Simulation summary

Task: estimate the r²SCAN result for In₄GaAsSb₄ (R-3m, #166) (at 2 GPa).
Answer: atomic volume 25.4 Å^3/atom

Q: What does GGA-PBE give for Ga2TeS (P4/mmm)?
A: The atomic volume is 22.5 Å^3/atom.

Task: estimate the PET-OMat-S (machine-learned potential) result for Ti₆AlSiC₄ (P-6m2, #187).
Answer: atomic volume 12.4 Å^3/atom

Q: What does PBE+D3(BJ) give for germanium(IV) oxide (GeO₂) (C2/c, #15)?
A: The atomic volume is 13.3 Å^3/atom.
In experiments on GeO2 (P42/mnm), the volume is 9.26 Å³/atom (diffraction).

Task: estimate the GGA-PBEsol result for Heusler ScCu₂In.
Answer: atomic volume 15.7 Å^3/atom
In the lab, ScCu2In (Fm-3m) shows a volume of 16.09 Å³/atom (diffraction).

Task: estimate the PBE+D3(BJ) result for CdSnPSb (R3m, #160).
Answer: atomic volume 30.0 Å^3/atom

Q: What does PET-OMat-S (machine-learned potential) give for TiPtNi₂Si₈ (Cmmm, #65)?
A: The atomic volume is 14.8 Å^3/atom.

Q: What does GGA-PBE give for orthorhombic tridymite (silicon(IV) oxide) (C222₁, #20) (+2% biaxial strain in the (001) plane)?
A: The atomic volume is 16.3 Å^3/atom.
As measured, unstrained SiO2 (C2221) has a volume of 15.08 Å³/atom (diffraction).